Calculated properties

ordered YSc$_{0.5}$Al$_{0.5}$N$_{2}$ in P2/m, pressure: 4 GPa / r2SCAN meta-GGA / volume: 12.1 Å3/atom
Sr5MgV3O12 in P31m / PBE+U / volume: 13.6 Å3/atom
Al-Cu compound AlCu in Pm-3m / DFT (PBE) / volume: 13.3 Å3/atom [lab value: AlCu (C2/m): volume 14.03 Å³/atom (diffraction)]
PbCdSnH$_{2}$ (lead cadmium tin hydride) in P3m1 / MACE-MPA-0 (machine-learned potential) / volume: 19.9 Å3/atom
SrVAs$_{2}$ (strontium vanadium arsenide) in I4/mmm / PET-OMat-S (machine-learned potential) / volume: 22.0 Å3/atom
D019 V$_{3}$Sn / PET-OMAD-S (machine-learned potential) / volume: 15.0 Å3/atom [lab value: volume 15.99 Å³/atom (diffraction)]
2H-WSe2 in P63/mmc / DFT-LDA / volume: 19.6 Å3/atom [lab value: volume 20.15 Å³/atom (diffraction)]
HfTi$_{2}$N$_{2}$O in I4mm, under biaxial strain of -4.5% in the (001) plane / DFT-LDA / volume: 9.4 Å3/atom